Computed values

| Formula | Symmetry | Case | Functional | Remark | Result | observed |
|---|---|---|---|---|---|---|
| anatase O2Ti | - | - | HSE06 | - | calculated band gap 3.6 eV | band gap 3.2 eV (anatase, bulk value) |
| N5Nb4Ta | P-6m2 | ε_biax = +2.4% in the (11-20) plane | r²SCAN | - | lattice constant a 2.995 Å; lattice constant c 14.74 Å; density 9.193 g/cm³; mean distance to the nearest neighbour 2.246 Å; shortest distance from Ta to its first shell of neighbours 2.241 Å; longest distance from Ta to its first shell of neighbours 2.278 Å | - |
| PtS2Se2Ti | P-3m1 | - | rev-vdW-DF2 | doubtful | density of states within about 0.2 eV of the Fermi level 0.338 states/eV per atom | - |
| ilmenite FeO3Ti | R-3 | - | LDA | - | volume 10 Å³ per atom | volume 10.53 Å³/atom (diffraction) |